Calculated properties

HSE06 gives U3O8 (Cmmm) (started as Cmmm) a magnetization M of 0.18 μ_B/atom. r2SCAN predicts that Sc3Au5 (P4/mmm) has an average volume per atom of 18.7 Å^3/atom. Stillinger-Weber (force field) gives Zn6SSe4Te (P3m1) an average volume per atom of 23.4 Å^3/atom. r2SCAN predicts that Y2O (P-3m1) has a calculated E_gap of 0.00 eV. GLLB-SC gives AgAlO2 (P63/mmc) (+1.2% shear strain between [11-20] and [1-100]) a calculated E_gap of 2.66 eV. When unstrained AgAlO2 (Pna21) is measured, the band gap is 2.95 eV (powder). r2SCAN gives SrPtZn4 (P-6m2) a DOS within ~0.2 eV of EF of 0.495 states/eV per atom. rev-vdW-DF2 predicts that ordered In0.125Ga0.875Te0.375Se0.625 (P3m1) (-1.5% biaxial strain in the (0001) plane) has a ΔE vs. the undeformed cell of 3.767 meV/atom and a mean in-plane stress (negative in compression) of -1.423 GPa. rMS-RPBEl gives CdI2-type SiS2 (P-3m1) a hole conductivity effective mass (directional harmonic mean) of 0.502 m_e. PBEsol predicts that ScSb2O4Cl (P4/mmm) has an average volume per atom of 14.3 Å^3/atom. vdW-DF2 gives RuOCl2 (Immm) (at 4 GPa) an average volume per atom of 18.1 Å^3/atom. PBEsol predicts that Ru6Cd5P (Immm) (at 10 GPa) has an average volume per atom of 14.8 Å^3/atom. r2SCAN gives Ti5CoZn4 (P4/mmm) a theoretical density of 6.318 g/cm³, a nearest-neighbor distance averaged over all atoms of 2.663 Å, a lattice parameter a of 3.059 Å, a lattice parameter c of 15.72 Å and an average distance from the Ti site to the atoms in its nearest-neighbour shell of 2.761 Å. r2SCAN predicts that K2LiScBr6 (I4/m) has an onset energy of strong light absorption (abs. coeff. 10/μm) of 3.769 eV, a reflectance at 589 nm of 10.48 %, a real refractive index (589 nm) of 1.958, a k at 589 nm of 0.000, a real refractive index (193 nm) of 2.078 and a k at 193 nm of 0.684. N12 predicts that ScBiO3 (Pm-3m) has an average volume per atom of 12.9 Å^3/atom. In experiments on ScBiO3 (C2), the volume is 13.73 Å³/atom (diffraction). HSE06 gives Li4Si2S5O (Cm) a mean distance d_avg of the 4 nearest atoms from the Si site of 2.046 Å. r2SCAN gives MgTa2S4 (Imm2) (at 8 GPa) a calculated E_gap of 0.31 eV. PBEsol gives Pb3SnSe4 (C2/m) (at 1 GPa) an average volume per atom of 27.4 Å^3/atom. PBEsol predicts that TaRu6Al5 (Cmmm) (remark: without LO-TO splitting) has a highest-frequency Γ mode without LO–TO splitting of 348 cm⁻¹. revTPSS gives K2NiF4-type Ca2GeO4 (I4/mmm) (-1.5% biaxial strain in the (001) plane) a hole conductivity effective mass (directional harmonic mean) of 1.243 m_e, a ΔE vs. the undeformed cell of 5.698 meV/atom and a mean in-plane stress (negative in compression) of -4.180 GPa. PBEsol gives CuAl2O4 (Fd-3m) (+0.5% uniaxial strain along [001]) a calculated E_gap of 0.00 eV. HSE06 gives Ti4Co3IrP4 (P-43m) (on the lattice of Ti4Co3IrAs4) a calculated E_gap of 1.45 eV. rVV10 predicts that CuAgIrBr6 (R3) (+2.4% biaxial strain in the (0001) plane) (remark: doubtful: the smearing may have much effect on the result) has a spin polarization P close to the Fermi level of -36.61 % and a highest spin moment of any atom of 0.281 μB. r2SCAN+D3(BJ) predicts that C24H12Cl6 (P-1) (remark: doubtful: the cell isn't fully relaxed) has a hole conductivity effective mass (directional harmonic mean) of 3.872 m_e. r2SCAN+rVV10 predicts that Mo2RhCo (P4/mmm) has an average volume per atom of 13.5 Å^3/atom. PBEsol predicts that CuCoP2O7 (C2) has a lattice parameter a of 6.543 Å, a cell length b of 8.183 Å, a lattice parameter c of 4.506 Å, a theoretical density of 4.221 g/cm³, a nearest-neighbor distance averaged over all atoms of 1.617 Å and a conventional-cell β of 104.8 °. HSE06 predicts that ordered Fe2CoSn0.25Ge0.75 (P-43m) has a magnetization M of 1.86 μ_B/atom. revTPSS gives ScAuSn (P-6m2) (remark: doubtful: it includes the strain energy of another functional's geometry) an E_f of -0.68 eV per atom. PBEsol predicts that CaPb3Ge2O8 (C2) (-1% uniaxial strain along [010]) has a ΔE vs. the undeformed cell of 0.523 meV/atom and a uniaxial stress (tension positive) of -1.124 GPa. BLYP predicts that PdCoSn6 (R-3) has a DOS within ~0.2 eV of EF of 0.647 states/eV per atom. r2SCAN gives YbCo2Ga2 (I4/mmm) (-3% biaxial strain in the (001) plane, other dimensions held) a nearest-neighbor distance averaged over all atoms of 2.437 Å, a minimum distance from Co to its nearest neighbors of 2.290 Å and a maximum first-shell bond length around cobalt of 2.290 Å. PBEsol gives Nd2FeIrO6 (P4/mmm) a DOS within ~0.2 eV of EF of 1.871 states/eV per atom, a spin polarization P close to the Fermi level of 59.10 % and a highest spin moment of any atom of 3.096 μB. LDA predicts that ZrTe3 (P4/mmm) has an E_f of -0.15 eV per atom.